Task: estimate the PBEsol result for hexagonal WSiC₂ (P6₃mc, no. 186).
Answer: E_form 0.30 eV atom⁻¹

Task: estimate the rSCAN result for a sheet of NbSSe (two layers, parallel, Se over a hollow) (remark: doubtful).
Answer: vacuum work function 6.04 eV

Task: estimate the HSE06@PBE result for cubic ordered Ba₀.₅Sr₀.₅Hf₀.₅Zr₀.₅O₃ (F4̄3m, no. 216) (1/1 superlattice).
Answer: calculated energy band gap 5.29 eV

Task: estimate the PET-OMat-S (machine-learned potential) result for ZrHf2PdSi4 (Pm).
Answer: G_Hill 50.00 GPa, Young's modulus (Voigt–Reuss–Hill average) 132.2 GPa and highest Γ-point phonon frequency of the simulation cell 400.0 cm-1

Task: estimate the LDA result for a sheet of CoO2 (two layers, parallel, O over O).
Answer: calculated energy band gap 0.00 eV

Task: estimate the PBE result for MgZnCd2O4 (Pm) (2 + 2 superlattice).
Answer: m_h* (harmonic average over directions) 0.422 m_e

Task: estimate the PBEsol result for tetragonal HgAlGaS₄ (I4̄, no. 82) (1/1 superlattice).
Answer: V/N 22.1 Å^3/atom

Task: estimate the PBEsol result for cubic Laves phase CaIr₂.
Answer: DOS near E_F (about ±0.4 eV) 0.898 states/eV per atom

Task: estimate the LDA result for a two-dimensional (2D) nanosheet of MoTe₂ (2L, parallel orientation, Te eclipsing Te).
Answer: calculated energy band gap 1.10 eV

Task: estimate the PBE result for NbRu2Al (P4/mmm).
Answer: V/N 14.8 Å^3/atom
Experiment gives NbRu2Al (Fm-3m) a volume of 14.43 Å³/atom (diffraction).

Task: estimate the r²SCAN result for rock-salt NaCl (remark: doubtful: it includes the strain energy of another functional's geometry).
Answer: E_form -2.10 eV atom⁻¹
In the lab, NaCl (Fm-3m) shows a formation enthalpy of -411 kJ/mol (298 K, bomb calorimetry).

Q: What does PET-OMAD-S+D3(BJ) (machine-learned potential) give for a sheet of PbI2 (two layers, parallel, I over I)?
A: The adhesion energy between the two layers is 0.219 J/m².

Task: estimate the r²SCAN result for orthorhombic ordered Hf₀.₅Ti₀.₅SiO₄ (Cmmm, no. 65) (1/1 superlattice).
Answer: electron effective mass 0.85 m_e

Q: What does PBE0@PBE give for ZrSnS3Te (P2) (2 + 2 superlattice)?
A: The calculated energy band gap is 2.88 eV.

Task: estimate the PBEsol result for NaAgCl2 (Pmmm) (3 + 3 superlattice).
Answer: average electronic part of the relative permittivity 3.756 and mean long-wavelength refractive index 1.938

Task: estimate the LDA result for a two-dimensional (2D) nanosheet of HfSSe (bilayer, parallel stacking, S over Se) (remark: doubtful).
Answer: ionization potential (IP) 5.84 eV